Calculations on Ca$_{2}$NBr (space group R$\bar{3}$m, rhombohedral) (+1.5% isotropic strain within the (0001) plane) with rev-vdW-DF2 yield a theoretical E$_{gap}$ of 2.38 eV.

With LAK, we obtain for CdSnTe$_{2}$ (space group P4mm, tetragonal) a DOS within ~0.2 eV of E$_{F}$ of 0.242 states/eV per atom and an average electron speed at the Fermi level of 5.432 10⁵ m/s.

With DFT-PBEsol, we obtain for PtCo$_{3}$SnS$_{2}$ (space group R$\bar{3}$m, rhombohedral) (ε_[0001] = -1.6%, uniaxial) (remark: doubtful) a DOS within ~0.2 eV of E$_{F}$ of 0.871 states/eV per atom and a spin polarisation in the vicinity of the Fermi level of -8.32 %.

Calculations on ordered BeSe$_{0.75}$S$_{0.25}$ (space group P$\bar{4}$3m, cubic) (-1% isotropic strain within the (111) plane) with DFT (LDA) yield an E$_{strained}$ − E$_{unstrained}$ of 2.201 meV atom⁻¹ and a mean in-plane stress (negative in compression) of -2.293 GPa.

Calculations on SnGe5Se6 (space group Pm) with DFT-PBEsol yield an E$_{form}$ of -0.27 eV/atom.

Calculations on SrMn2O3 (space group Cmmm) with DFT-PBE yield a DOS within ~0.2 eV of E$_{F}$ of 0.378 states/eV per atom, a spin polarisation in the vicinity of the Fermi level of -32.49 % and a maximum site-projected spin moment of 3.431 Bohr magnetons.

With SCAN, we obtain for BaSrHf2O6 (space group No. 123) (uniaxial [001] strain of -1%) an E$_{strained}$ − E$_{unstrained}$ of 1.609 meV atom⁻¹ and a uniaxial stress (tension positive) of -3.514 GPa.

With DFT-r2SCAN, we obtain for ordered Hf$_{0.5}$Ti$_{0.5}$O$_{2}$ (space group R$\bar{3}$m, rhombohedral) (remark: doubtful: it includes the strain energy of another functional's geometry) an E$_{form}$ of -3.43 eV/atom. In the lab, HfTiO4 (orthorhombic alpha-PbO2 type, disordered, Pbcn) shows a formation enthalpy of -2034 kJ/mol (powder, 298 K, oxide-melt solution calorimetry with tabulated oxide enthalpies).

With DFT-PBE, we obtain for Mg2SnGeO6 (space group R3) (-1% uniaxial strain along [11-20]) (remark: doubtful) a directional harmonic mean hole mass ⟨1/m$_{h}$*⟩⁻¹ of 1.877 m0.

With DFT-PBEsol, we obtain for ZB GaAs a bulk modulus B$_{0}$ of 67 GPa. Measurements on it find a bulk modulus of 75.5 GPa.

Calculations on CaZn5 (space group P6/mmm) with RPBE yield an E$_{form}$ of -0.23 eV/atom. As measured, CaZn5 (P6/mmm) has a formation enthalpy of -138.1 kJ/mol (ξ).

With DFT-HSE06, we obtain for Al$_{7}$As$_{4}$Sb$_{3}$ (space group R3m, rhombohedral) a theoretical E$_{gap}$ of 1.25 eV. When Al7As4Sb3 (alloy, F-43m) is measured, the band gap is 1.64 eV (film, photocurrent spectrum).